h-boron nitride, (0001) in-plane biaxial strain of -2% by r²SCAN (remark: doubtful) => directionally averaged hole effective mass (harmonic mean) 1.216 m0
Co₂Pd [Immm, No. 71] by PBEsol => calculated E_gap 0.00 eV
WSn₃S₇Se, free-standing 2D crystal by r²SCAN+SOC => calculated E_gap 0.00 eV
copper monoxide [P4₂/mmc, No. 131], shear strain of +4.5% between the [110] and [001] directions by PBEsol (remark: without LO-TO splitting) => top zone-centre optical mode 552 cm^-1 [experiment: unstrained CuO (monoclinic (tenorite), C2/c): highest zone-centre phonon 625 cm⁻¹ (powder, 300 K, Raman spectroscopy)]